DFT results

1. c-boron nitride: r2SCAN+rVV10 incompressibility 395 GPa; vs experiment: bulk modulus 377 GPa (c-BN)
2. arsenic(V) oxide (space group P2_12_12_1, No. 19): r2SCAN+rVV10 mean atomic volume 12.1 Å^3/atom; vs experiment: volume 12.07 Å³/atom (diffraction)
3. mullite-type Bi2Fe4O9: rVV10 (remark: in its own antiferromagnetic order) magnetization M 0.00 μ_B/atom
4. uvarovite (Ca3Cr2Si3O12): r2SCANh formation energy -3.14 eV/atom; vs experiment: formation enthalpy -6034.6 kJ/mol, or -3.1272 eV/atom (uvarovite, 298 K)
5. orthorhombic barium bromide, geometry optimized at the r²SCAN+rVV10 level: an optimally tuned hybrid with spin-orbit coupling computed energy gap 6.69 eV
6. spinel cadmium chromium selenide: RPBE C33 81.2 GPa, C44 31.8 GPa, C66 31.8 GPa
7. NiSO4·H2O (space group C2/c): HSE06 hybrid DFT computed smallest direct gap 5.60 eV
8. cubic cadmium(II) fluoride: vdW-DF2 a 5.547 Å; vs experiment: a = 5.388 Å
9. Pb3BiV3O12 (space group Cc, No. 9): DFT (PBEsol) mean atomic volume 16.3 Å^3/atom
10. CsBi3Se5 (space group Pnma, No. 62): LAK formation energy -0.60 eV/atom
11. Ta5Ge3 (space group I4/mcm, No. 140): r2SCAN meta-GGA formation energy -0.41 eV/atom
12. ilmenite-type sodium bismuthate(V): PBE0 computed energy gap 3.51 eV; vs experiment: optical gap 2.6 eV (at an unstated temperature)
13. LaAuSb2 (space group P4/nmm, No. 129): HSE06 hybrid DFT formation energy -0.89 eV/atom
14. gillespite I (BaFeSi4O10): rVV10 mean atomic volume 14.6 Å^3/atom; vs experiment: volume 14.19 Å³/atom (diffraction)
15. Heusler Ru2HfSn (space group Fm-3m): B3LYP computed energy gap 0.56 eV
16. molybdenum antimonide (space group Im-3m, No. 229): SCAN a 9.560 Å; vs experiment: a = 9.551 Å (cubic Ir3Ge7-type, powder X-ray diffraction)
17. lithium perchlorate (space group Pnma, No. 62): SCAN a 8.621 Å, length of lattice vector b 6.742 Å, cell parameter along the c axis 4.801 Å; vs experiment: a = 8.645, b = 6.851, c = 4.825 Å (173 K, diffraction, on the paper's own axes)
18. In2BP3O12 (space group P6_3/m, No. 176): r2SCAN0 mean atomic volume 12.5 Å^3/atom; vs experiment: volume 12.42 Å³/atom (293 K, diffraction)
19. chromium aluminum carbide MAX phase: B3LYP formation energy 0.07 eV/atom
20. rock-salt potassium iodide: HSEsol (remark: without LO-TO splitting) highest optical phonon frequency at Γ 99 cm⁻¹; vs experiment: KI (Fm-3m): highest zone-centre phonon 101 cm⁻¹ (film, far-infrared transmission)
21. nickel(II) sulfate (space group Cmcm, No. 63): r2SCAN+U formation energy -1.52 eV/atom; vs experiment: formation enthalpy -873 kJ/mol (orthorhombic, 298 K)
22. silver gallium telluride (space group I-42d, No. 122): vdW-DF3-opt2 a 6.355 Å, cell parameter along the c axis 12.176 Å; vs experiment: a = 6.29, c = 11.94 Å
23. brucite Mg(OH)2 (space group P-3m1): vdW-DF3-opt2, Reuss's bound, as under hydrostatic pressure incompressibility 48 GPa; vs experiment: bulk modulus 39.6 GPa (brucite (CdI2-type, trigonal), 300 K, synchrotron powder X-ray diffraction under pressure)
24. LiBaB9O15 (space group R-3c, No. 167), geometry: r2SCAN: GLLB-SC computed smallest direct gap 10.39 eV
25. InSb2Se4Br (space group C2/m, No. 12): DFT (PBEsol) formation energy -0.41 eV/atom
26. Cu2CdSiS4 (space group Pmn21): r2SCAN+rVV10 a 7.581 Å, length of lattice vector b 6.406 Å, cell parameter along the c axis 6.219 Å; vs experiment: a = 7.609, b = 6.481, c = 6.249 Å (single crystal, 296 K, single-crystal XRD, on the paper's own axes)
27. Be4Si2O7(OH)2 (space group Cmc21): PBE+D3 formation energy -2.48 eV/atom
28. iron disilicide (space group Cmce, No. 64): B3LYP mean atomic volume 12.5 Å^3/atom; vs experiment: volume 12.54 Å³/atom (diffraction)
29. Heusler Ni2HfAl (space group Fm-3m, No. 225): r2SCAN meta-GGA formation energy -0.65 eV/atom; vs experiment: formation enthalpy -232.8 kJ/mol, or -0.6032 eV/atom (high-temperature direct synthesis calorimetry)
30. spinel zinc cobaltite: HSE06 hybrid DFT formation energy -1.47 eV/atom
31. La4FeSb2Se10 (space group Pbcm, No. 57): DFT (PBE) computed smallest direct gap 0.16 eV
32. orthorhombic tungsten telluride: r2SCAN0 spin contribution to the W magnetic moment 0.00 μB